formula, symmetry, system, measured, theory, remark, highest Γ-point phonon frequency [1/cm]
Bi2S3, R-3c, +1.6% uniaxial strain along [0001], -, DFT-r2SCAN, without LO-TO splitting, 287
IBrCl2, P-1, at 2 GPa, -, HSE06+D3, without LO-TO splitting, 331
rhombohedral Bi₂Te₃, "R-3m, #166", -1.2% uniaxial strain along [1-100], "unstrained Bi2Te3 (rhombohedral tetradymite-type, R-3m): highest zone-centre phonon 138.7 cm⁻¹ (single crystal, 15 K, polarized Raman)", r2SCAN+D3(BJ), without LO-TO splitting, 147
orthorhombic TiTaGe₂, "Pmmm, #47", -, -, PET-OMat-S (machine-learned potential), without LO-TO splitting, 302
hexagonal AuRhO₂, "P6₃/mmc, #194", -, -, DFT-PBEsol, without LO-TO splitting, 638
tetragonal Ni₂AuIn, "P4/mmm, #123", -, -, DFT-HSE06, without LO-TO splitting, 219
rhombohedral CsNbCl₆, "R-3, #148", at 8 GPa, -, DFT (LDA), without LO-TO splitting, 400
tetragonal K₂Mg₂SbBi, "P4mm, #99", -, -, PET-OMat-S (machine-learned potential), without LO-TO splitting, 245
rhombohedral RbLiTlSb, "R3m, #160", -, -, PET-OMat-S (machine-learned potential), without LO-TO splitting, 303
monoclinic Mn₂HgSeTe₂, "Cm, #8", -, -, DFT-PBEsol, not the ground state; without LO-TO splitting, 214
trigonal Al₂Ga₂Sb₃As, "P3m1, #156", -, -, DFT (LDA), without LO-TO splitting, 354
orthorhombic Y₂NiCu, "Amm2, #38", -, -, MACE-MPA-0 (machine-learned potential), without LO-TO splitting, 173